Calculated properties

Within PET-MAD-S 1.6 (machine-learned potential), Hf4ZrCN4 (R3m) (+2% biaxial strain in the (0001) plane) is found to have a cell volume per atom of 12.2 Å³ per atom. Mn2FeO3 (P-3m1) was studied in DFT-PBEsol, where its cell volume per atom equals 9.9 Å³ per atom. TaNb5C6 (P-6) was studied in DFT (r2SCAN), where its cell volume per atom equals 12.2 Å³ per atom. ordered W0.5Mo0.5Te2 (Pmma) was studied in optB88-vdW, where its cell volume per atom equals 27.4 Å³ per atom. CuAu-type CuInS2 (+2% uniaxial strain along [100]) was studied in DFT-PBE, where its cell volume per atom equals 21.9 Å³ per atom. Measurements on unstrained CuInS2 (I-42d) find a volume of 21.04 Å³/atom (diffraction). TaMoN2 (P-6) was studied in MACE-MPA-0 (machine-learned potential), where its cell volume per atom equals 10.9 Å³ per atom. Cd2Bi (Fmmm) was studied in MACE-MPA-0 (machine-learned potential) (remark: doubtful: it relaxed to a cell whose proportions differ from the given one's by over 8%), where its cell volume per atom equals 26.6 Å³ per atom. Within r2SCAN+rVV10, GeBi3InTe7 (P3m1) (at 2 GPa) is found to have a cell volume per atom of 31.1 Å³ per atom. LiCuMn2O4 (P-1) (-1.2% biaxial strain in the (001) plane) was studied in PET-OMat-S (machine-learned potential), where its cell volume per atom equals 11.8 Å³ per atom. Within DFT-PBE, ordered Ga0.5Al0.5P (P3m1) is found to have a cell volume per atom of 20.8 Å³ per atom. Heusler MgNi2In (Fm-3m) was studied in DFT-PBE, where its cell volume per atom equals 14.8 Å³ per atom. Within DFT (r2SCAN), Re2AgZn (P4/mmm) is found to have a cell volume per atom of 15.0 Å³ per atom. Within DFT-PBEsol, HfTiW2Si4 (Pmm2) is found to have a cell volume per atom of 15.3 Å³ per atom. Within MACE-MPA-0 (machine-learned potential), Pb3Zr2TiO9 (Pm) (+1.6% biaxial strain in the (010) plane) is found to have a cell volume per atom of 15.0 Å³ per atom. Within MACE-MPA-0 (machine-learned potential), CoNi2Cu4 (Imm2) (+1.5% uniaxial strain along [010]) is found to have a cell volume per atom of 11.5 Å³ per atom. Within DFT-PBE, Ga3N2Bi (I-4m2) is found to have a cell volume per atom of 17.6 Å³ per atom. Within PBEsol+D3, zinc-blende HgSe is found to have a cell volume per atom of 28.0 Å³ per atom. In the lab, it shows a volume of 28.07 Å³/atom (diffraction). Within DFT-PBE, Al3PAs2 (Imm2) is found to have a cell volume per atom of 22.7 Å³ per atom. AlGaNAs (P1) was studied in DFT-PBEsol, where its cell volume per atom equals 16.3 Å³ per atom. ordered Hf0.25Zr0.75O2 (C2/m) was studied in DFT-PBEsol, where its cell volume per atom equals 10.9 Å³ per atom. Within PBE+U, Ca4GdB3O10 (Cm) is found to have a cell volume per atom of 12.8 Å³ per atom. Experiment gives it a volume of 12.49 Å³/atom (diffraction). Within DFT-PBEsol, zinc-blende GaSb (F-43m) is found to have a cell volume per atom of 28.5 Å³ per atom. Within DFT-PBE, Sc2InN3 (P-3m1) (+2.4% biaxial strain in the (0001) plane) is found to have a cell volume per atom of 12.4 Å³ per atom. Within MACE-MPA-0 (machine-learned potential), ordered Hf0.25Zr0.5Ti0.25O2 (Amm2) (at 16 GPa) is found to have a cell volume per atom of 10.4 Å³ per atom.